We ran rev-vdW-DF2 on diamond cubic Si in Fd-3m and found that its K0 is 90 GPa. In experiments on it, the bulk modulus is 98 GPa (diamond).
When dhcp La in P63/mmc is calculated with LDA, the K0 is 30 GPa. In experiments on it, the bulk modulus is 24.3 GPa (dhcp).
We ran rVV10 on CrOCl in Pmmn and found that its K0 is 49 GPa. As measured, it has a bulk modulus of 29 GPa (orthorhombic FeOCl-type layered ambient phase, single crystal, single-crystal x-ray diffraction in diamond anvil cell).
We ran revTPSS on MgCu2-type CaAl2 and found that its K0 is 60 GPa. Experimentally, it has a bulk modulus of 47 GPa.
We ran AM05 on L12 ZrRh3 in Pm-3m and found that its K0 is 239 GPa.
We ran r2SCAN on Cu in Fm-3m, No. 225 and found that its K0 is 164 GPa. Experimentally, it has a bulk modulus of 137 GPa (300 K).
We ran B3LYP on spinel ZnGa2O4 and found that its K0 is 183 GPa. In the lab, it shows a bulk modulus of 233 GPa (spinel).
We ran vdW-DF-cx on dolomite CaMg(CO3)2 in R-3, No. 148 and found that its K0 is 92 GPa. In experiments on it, the bulk modulus is 94.9 GPa (dolomite).
When h-HoMnO3 is calculated with optB88-vdW, the K0 is 164 GPa.
We ran BLYP on Cr3Si-type Mo3Si and found that its K0 is 221 GPa.
We ran r²SCAN, under hydrostatic pressure on chalcopyrite CuGaS2 in I-42d and found that its K0 is 86 GPa. In the lab, it shows a bulk modulus of 96 GPa (gallite, isothermal, static compression).
We ran optB86b-vdW on hashemite (BaCrO4) and found that its K0 is 55 GPa. In the lab, BaCrO4 (Pnma) shows a bulk modulus of 53 GPa (high-pressure X-ray diffraction in methanol-ethanol).
When B1 N1 in F-43m, No. 216 is calculated with r2SCAN, the K0 is 389 GPa. Experimentally, it has a bulk modulus of 369 GPa (cubic).
We ran rVV10 on skutterudite RhSb3 and found that its K0 is 82 GPa. In the lab, it shows a bulk modulus of 95 GPa (skutterudite).
When defect stannite HgIn2Te4 is calculated with vdW-DF3-opt2, the K0 is 28 GPa. Measurements on it find a bulk modulus of 29.9 GPa (defect stannite, single crystal, 77 K, ultrasonic).
We ran HSE06 on wurtzite CuH and found that its K0 is 103 GPa. As measured, it has a bulk modulus of 72 GPa (wurtzite, powder, equation of state from earlier experiment).
We ran optB86b-vdW on AuGa2 in Fm-3m and found that its K0 is 73 GPa.
When chalcopyrite-type ZnGeP2 is calculated with rev-vdW-DF2, under hydrostatic pressure, the K0 is 77 GPa. As measured, it has a bulk modulus of 79 GPa (energy-dispersive x-ray diffraction in a diamond anvil cell).
When B12 Zr1 in Fm-3m, No. 225 is calculated with revPBE+D3, the K0 is 245 GPa. When it is measured, the bulk modulus is 234 GPa (from elastic constants measured at low temperature).
We ran r2SCAN on C15 YAl2 and found that its K0 is 86 GPa. In experiments on it, the bulk modulus is 80 GPa.
When Ba1 F4 Zn1 in Cmc21, No. 36 is calculated with LDA, Reuss's bound, as under hydrostatic pressure, the K0 is 61 GPa.
When Al in Fm-3m, No. 225 is calculated with PET-MAD, Reuss's bound at 300 K, on a structure that the potential relaxed and DFT didn't, the K0 is 78 GPa. Measurements on it find a bulk modulus of 76 GPa (fcc).
We ran revPBE on Zr2InC MAX phase in P63/mmc and found that its K0 is 114 GPa. In the lab, it shows a bulk modulus of 127 GPa (MAX phase).
When NaClO3 in P213 is calculated with PBE0, the K0 is 25 GPa. Experimentally, it has a bulk modulus of 24.6 GPa (isothermal).
When 1T-TiSe2 is calculated with PBE0, Reuss's bound, as under hydrostatic pressure, the K0 is 4 GPa.
We ran RPBE on SmAlO3 perovskite and found that its K0 is 168 GPa. When SmAlO3 (Pnma) is measured, the bulk modulus is 198 GPa (orthorhombic perovskite, Brillouin scattering).
We ran r²SCAN0 on fcc Ag and found that its K0 is 94 GPa. In the lab, Ag (Fm-3m) shows a bulk modulus of 104 GPa (fcc, 293 K, adiabatic).
When pyrite-type PtSb2 is calculated with r²SCAN+D4, the K0 is 122 GPa.
We ran PBEsol on CuSiO3·H2O in R-3 and found that its K0 is 93 GPa.
We ran PET-OMAD, Reuss's bound at 300 K, on a structure that the potential relaxed and DFT didn't on NaLiHSiB3O8 in P21/c and found that its K0 is 50 GPa.
When auricupride (Cu3Au) is calculated with vdW-DF3-opt2, the K0 is 151 GPa. In the lab, Cu3Au (Pm-3m) shows a bulk modulus of 152 GPa.
When huntite-type GdFe3(BO3)4 is calculated with LDA, the K0 is 181 GPa.